Within hybrid DFT (HSE06), Tl₂GeAs₂ (Ibam) is found to have a calculated VBM–CBM gap of 0.00 eV. LaCl₃ (Pm3̄m) was studied in hybrid DFT (HSE06), where its calculated VBM–CBM gap equals 4.04 eV. Measurements on LaCl3 (P63/m) find a band gap of 7.0 eV. Within hybrid DFT (HSE06), Li₃YBi₂ (P3̄m1) is found to have a calculated VBM–CBM gap of 0.10 eV. Within GW (G0W0@r²SCAN), Sb₃AsO₆ (P1̄) (start: r²SCAN) is found to have a calculated VBM–CBM gap of 4.03 eV. TlGeCl3 (R3c) was studied in rev-vdW-DF2, where its calculated VBM–CBM gap equals 2.54 eV. Within hybrid DFT (HSE06), TlVO2(TeO3) (Pna21) is found to have a calculated VBM–CBM gap of 3.54 eV. Within hybrid DFT (HSE06), Ge2Br (P-3m1) is found to have a calculated VBM–CBM gap of 0.92 eV. Within r²SCAN+rVV10, ZnGeBr₂F₂ (C2) is found to have a calculated VBM–CBM gap of 3.80 eV. Within hybrid DFT (HSE06), ScGe2Cl6F (P-6m2) is found to have a calculated VBM–CBM gap of 1.72 eV. Na₃(SeO₃)F (R3m) was studied in hybrid DFT (HSE06), where its calculated VBM–CBM gap equals 6.14 eV. NaZr2Pt3Sb3 (Imm2) was studied in r²SCAN+rVV10, where its calculated VBM–CBM gap equals 0.82 eV. Within hybrid DFT (HSE06), NaLiBa2Bi2 (P-6m2) is found to have a calculated VBM–CBM gap of 0.77 eV. Within r²SCAN+rVV10, Hg₅O (P3̄m1) is found to have a calculated VBM–CBM gap of 0.00 eV. Within DFT (r2SCAN), Sc₃NbH₈ (I4/mmm) is found to have a calculated VBM–CBM gap of 0.00 eV. BaZr(BO3)2 (R-3) was studied in DD-r²SCANH with spin-orbit coupling, where its calculated VBM–CBM gap equals 7.78 eV. Within hybrid DFT (HSE06), stannite Cu₂ZnSiSe₄ is found to have a calculated VBM–CBM gap of 1.57 eV. In experiments on Cu2ZnSiSe4 (wurtz-stannite, Pmn21), the band gap is 2.2 eV (300 K, indirect). Within hybrid DFT (HSE06), LiHSe (Ama2) is found to have a calculated VBM–CBM gap of 3.77 eV. Within DFT (PBE), C15 HfZn2 (Fd-3m) is found to have a calculated VBM–CBM gap of 0.00 eV. In experiments on HfZn2 (Fd-3m), the band gap is 0 eV (cubic Laves, MgCu2 type, a metal, no gap). Within GW (G0W0@r²SCAN), TiRuTe (F4̄3m) (start: r²SCAN) is found to have a calculated VBM–CBM gap of 1.21 eV. Within G0W0 with spin-orbit coupling, Cs₂AgBi (Cmcm) is found to have a calculated VBM–CBM gap of 1.57 eV. Cu₂P₂SeS (Cc) was studied in hybrid DFT (HSE06), where its calculated VBM–CBM gap equals 1.57 eV. Within hybrid DFT (HSE06), kesterite Cu2ZnSnSe4 (I-4) is found to have a calculated VBM–CBM gap of 0.78 eV. Experimentally, it has a band gap of 1.0 eV. Within hybrid DFT (HSE06), AgGa2O4H (R-3m) is found to have a calculated VBM–CBM gap of 2.93 eV. Within DFT (r2SCAN), HgGaF4 (P2/m) is found to have a calculated VBM–CBM gap of 3.37 eV.